First-principles data

Formula	Space group	Theory	Result	measured
SeS	C2	r²SCAN+rVV10 shifted to the HSE06 gap	refractive index at long wavelengths 2.57; electronic permittivity 6.61; refractive index at 589 nm 2.92; birefringence at long wavelengths 0.507; birefringence at 589 nm 0.864; onset of direct absorption at 1 per μm 2.47 eV	-
MnInCr2O6 (manganese indium chromium oxide)	P1, triclinic	r²SCAN+U	bulk modulus 203 GPa	-
LiPuAsO	P4/nmm, tetragonal	r2SCAN	computed band gap with spin-orbit coupling 0.00 eV	-
MgCuZn4 intermetallic	Pmma, orthorhombic	r2SCAN	mean Bader charge (Mg) 1.56 e; mean Bader charge (Cu) -0.47 e; mean Bader charge (Zn) -0.27 e	-
Ca2Mn(PO4)2·2H2O	P-1	r²SCAN+U	mean Bader basin volume (Ca) 11.7 Å³; mean Bader basin volume (Mn) 10.1 Å³; mean Bader basin volume (H) 1.5 Å³; mean Bader basin volume (P) 2.8 Å³; mean Bader basin volume (O) 14.8 Å³	-
Ba3Pd7Cu2	R-3m	r2SCAN	resistivity times mean free path along worst axis 72.5 ×10⁻¹⁶ Ω m²	-
Ba2CuRuO6 (barium copper ruthenium oxide)	I4/mmm, tetragonal	r2SCAN	bulk modulus 126 GPa	-
LiTcO2F4	P-421m, tetragonal	r2SCAN	r2SCAN gap without the coupling 2.96 eV	-
CrF3 (chromium(III) fluoride)	R-3c, rhombohedral	r²SCAN+U	largest spin moment within a sphere 2.40 μB; mean spin splitting in the top 1 eV of filled states 0.015 eV; mean spin splitting in the bottom 1 eV of empty states 0.006 eV; best other order less best altermagnet 2.7 meV per magnetic atom	ordered moment = 3 μB (rhombohedral VF3 type, for Cr, neutron diffraction)
Sr2YAlCr2O7	Ima2, orthorhombic	r²SCAN+U	electron mass (along a) 0.50 m_e; electron mass (along c) 1.4 m_e; electron mass (along b) 1.5 m_e	-
Cu2As (copper arsenide)	P4/nmm, tetragonal	r2SCAN	states at the Fermi level per eV per atom of its element (Cu 3d) 0.15; states at the Fermi level per eV per atom of its element (As 4s) 0.026; states at the Fermi level per eV per atom of its element (As 4p) 0.54	-
LiNpCl6 (lithium neptunium chloride)	R-3, rhombohedral	r²SCAN+rVV10	computed band gap 1.01 eV	-
MgTi2O5 (magnesium dititanate)	C2/c, monoclinic	r2SCAN	electron mass (at 15° from c) 1.4 m_e; electron mass (along b) 4.9 m_e; electron mass (at 15° from the normal to the bc plane) 5.2 m_e	-
Ba3Ti4Ta4O21 (barium titanium tantalum oxide)	C2/c, monoclinic	r2SCAN	gap slope with pressure 17.1 meV/GPa; computed gap slope with log volume -2.59 eV; computed least direct gap slope with log volume -2.59 eV; hydrostatic bulk modulus 152 GPa	-
Y3Mg2RhPt2Zn	Amm2, orthorhombic	r2SCAN	interband ε2 (3 eV) 12; interband ε2 (5 eV) 6.2	-
YCrB4	Pbam	HSE06	computed band gap 0.00 eV	band gap = 0.2 eV (orthorhombic YCrB4 type, 300 K, X-ray absorption and emission spectroscopy)
V5Fe6Ni intermetallic	Immm, orthorhombic	r2SCAN	mean Bader charge (V) 0.82 e; mean Bader charge (Fe) -0.59 e; mean Bader charge (Ni) -0.54 e	-
LiMgCl3 (lithium magnesium chloride)	C2/m, monoclinic	r2SCAN	r2SCAN gap without the coupling 6.48 eV	-
ScNbCoRu	F-43m	r2SCAN	interband ε2 (0.5 eV) 71; interband ε2 (0.75 eV) 41; interband ε2 (1 eV) 24; interband ε2 (1.25 eV) 25; interband ε2 (1.5 eV) 23; interband ε2 (2 eV) 24	-
YPd intermetallic	Pm-3m, cubic	r2SCAN	electrons per atom (filled shells, Y 4d) 2.0; band centre from the Fermi level (filled shells, Y 4d) -2.46 eV; electrons per atom (filled shells, Pd 4d) 9.3; band centre from the Fermi level (filled shells, Pd 4d) -3.44 eV	-
Ba2ZnTeSe5	Cmc21, orthorhombic	r²SCAN+rVV10	hole mass (along c) 0.53 m_e; hole mass (along a) 1.2 m_e; hole mass (along b) 2.4 m_e	-
BaNiSn6 intermetallic	R-3m, rhombohedral	r2SCAN	states at Fermi level with spin-orbit coupling 0.28 per eV per atom	-
Ba8Y4Cu12O27	C2/m	r2SCAN	net moment 0.00 μB/atom	-
La5PtGe2	Pbam	r2SCAN	mean Bader charge (La) 1.22 e; mean Bader charge (Pt) -2.22 e; mean Bader charge (Ge) -1.94 e	-